At the DFT-r2SCAN level, Se substituting for Br (5-fold site) in CsBeBr3 (C2/m) (1 in 24) shows a M_tot per cell of 1 μ_B and a highest spin magnetic moment among all atomic sites of 0.440 μ_B.

According to r²SCAN+SOC, the (0001) surface plane of hexagonal K3Bi (P63/mmc, no. 194) (10.9 Å thick layer) (remark: doubtful: it includes the strain energy of another functional's geometry) has an E_surf of 0.2 J/m2.

According to DFT-PBEsol, V_W^0 (site 2 of 2) in tantalum tungsten nitride (Ta3W2N5) (Amm2, no. 38) (simulation box of 50 atoms) has a N(E) within ~0.4 eV of E_F of 0.239 states/eV per atom.

According to HSE12s, the (101) surface plane of W-Ru-Ir compound W3RuIr2 (P4/mmm, no. 123) (8.0 Å thick layer) has a computed band gap of 0.0 eV.

According to r²SCAN+D3(BJ)-ATM, Cd_Zn in Cu2ZnSiSe4 (Pmn21, no. 31) (substituted fraction x = 1/4) has a substitution energy E_sub of 0.2 eV.

According to r²SCAN-L, InGeO3 (P-31m, no. 162) has an orientationally averaged effective hole mass (harmonic average) of 0.906 m_0.

At the optB88-vdW level, the (100) surface plane of Ti-Cu compound Ti5Cu (Cmmm, no. 65) (6.0 Å thick layer) (remark: doubtful: it includes the strain energy of another functional's geometry) shows an E_surf of 1.9 J/m2.

According to DFT (LDA), strontium hafnium carbide (SrHf7C8) (P4/mmm, no. 123) (pair in the far arrangement) (remark: doubtful: it includes the strain energy of another functional's geometry) has an E(pair) − E(isolated defects) of 0.281 eV.

According to HISS, the (010) surface plane of gold silver antimonide (Au2Ag6Sb) (Immm, no. 71) (8.7 Å thick layer) (remark: doubtful: it includes the strain energy of another functional's geometry) has an E_surf of 0.8 J/m2.

According to DFT-r2SCAN, calcium lanthanum silver telluride (CaLaAgTe3) (Cmcm, no. 63) has a bulk modulus K of 37 GPa.

At the HSE06+D3(BJ) level, a neutral S interstitial in Pt4S2Se3Te3 (P1) (24-atom cell) shows a N(E) within ~0.4 eV of E_F of 0.187 states/eV per atom.

At the r²SCAN+D3(BJ) level, V_Cu^0 (site 1 of 2) in La4Cu3S4O4 (Fmm2, no. 42) (simulation box of 30 atoms) shows a N(E) within ~0.4 eV of E_F of 0.426 states/eV per atom.

According to DFT-r2SCAN, the (010) surface plane of Ta2Ni2GeSi (Pmc21, no. 26) (14.1 Å thick layer) has an E_vac − E_F of 4.3 eV.

According to DFT-r2SCAN, a (001) slab of Zr-Nb-Mo compound ZrNb2Mo2 (roughly 9 angstroms thick, using the ordered phase's crystallographic axes, outermost molybdenum atoms replaced by tantalum) has a N(E) within ~0.2 eV of E_F of 1.147 states/eV per atom.

According to rev-vdW-DF2, Sr2Pb4O4Br3Cl (P1) has an enthalpy of mixing ΔH_mix from the C2/m end members SrPb2O2Cl2 and SrPb2O2Br2 of 0.943 meV per atom.

According to sX-LDA, the (010) surface plane of Mg5SSe4 (Immm, no. 71) (10.8 Å thick layer) has a computed lowest direct band-gap energy E_dir of 2.659 eV.

At the r²SCAN+rVV10 level, Si_P in CdGeP2 chalcopyrite (substituted fraction x = 1/16) shows a M_tot per cell of 1 μ_B and a highest spin magnetic moment among all atomic sites of 0.239 μ_B.

According to r²SCAN+rVV10, V_O^0 (site 2 of 2) in sodium cobalt nickel oxide (NaCoNi2O6) (C2/m, no. 12) (supercell size: 30 atoms, reference: pure elements) has a defect formation energy of 2.6 eV.

According to DFT (LDA), cadmium telluride (CdTe) (Pbca, no. 61) has a computed band gap of 0.6 eV. Experiment gives CdTe (F-43m) a band gap of 1.44 eV.

According to optB88-vdW, N_i^0 in Hf-Pd-Bi compound HfPd9Bi2 (P4/mmm, no. 123) (simulation box of 24 atoms) has a N(E) within ~0.4 eV of E_F of 0.514 states/eV per atom.

At the DFT-PBEsol level, V_Mg^0 in Mg-Ag-Sn compound Mg3Ag3Sn (P63/m, no. 176) (simulation box of 28 atoms) shows a N(E) within ~0.4 eV of E_F of 0.298 states/eV per atom.

According to DFT-r2SCAN, the (100) surface plane of Zn-In-Al compound Zn2InAl2 (I4/mmm, no. 139) (5.9 Å thick layer) has a N(E) within ~0.2 eV of E_F of 0.444 states/eV per atom.

According to r²SCAN+rVV10, the (010) surface plane of Mg-Sn compound Mg5Sn2 (Ibam, no. 72) (14.1 Å thick layer) (remark: doubtful) has a N(E) within ~0.2 eV of E_F of 0.425 states/eV per atom.

According to PBEsol+SOC, the Pt-Ni-Cu compound Pt5NiCu6 (Immm, no. 71) has a N(E) within ~0.4 eV of E_F of 1.149 states/eV per atom.

At the DFT-r2SCAN level, the Pd-Au-Ni-Sn compound PdAuNiSn2 (P3m1, no. 156) shows a formation enthalpy of -0.2 eV atom⁻¹.

According to rev-vdW-DF2, a (100) slab of Mg-Hf-Ni compound MgHf2Ni2 (roughly 7 angstroms thick, using the ordered phase's crystallographic axes, outermost hafnium atoms replaced by titanium) has a net spin moment of 0.1 μ_B/atom.

At the DFT-PBEsol level, Y_Cu^0 in yttrium copper fluoride (YCuF6) (R-3, no. 148) (simulation box of 32 atoms) shows a M_tot per cell of 6 μ_B and a highest spin magnetic moment among all atomic sites of 1.156 μ_B.

According to HISS, cesium strontium tin selenide (Cs2SrSn2Se4) (C2/m, no. 12) has a computed lowest direct band-gap energy E_dir of 1.445 eV and an orientationally averaged effective hole mass (harmonic average) of 0.583 m_0.

At the DFT-HSE06 level, Y3Pt2AuZn3 (P-62m) (remark: doubtful: it includes the strain energy of another functional's geometry) shows a formation enthalpy of -1.0 eV atom⁻¹.

According to DFT-r2SCAN, the Au-Cu-Sn compound Au2CuSn3 (P6322, no. 182) has a formation enthalpy of -0.1 eV atom⁻¹.

At the HSE06+D3(BJ) level, Cr substituting for Mo (next to 6 S) in NbMo3S7Se (Pm) (1 in 6) shows a N(E) within ~0.4 eV of E_F of 0.129 states/eV per atom, a DOS spin polarization near E_F of -29.18 %, a M_tot per cell of 1.489 μ_B and a highest spin magnetic moment among all atomic sites of 2.427 μ_B.

At the DFT-PBEsol level, the (11-20) surface plane of Pt-Sn-Bi compound Pt2SnBi (P-6m2, no. 187) (6.4 Å thick layer) shows a N(E) within ~0.2 eV of E_F of 0.626 states/eV per atom.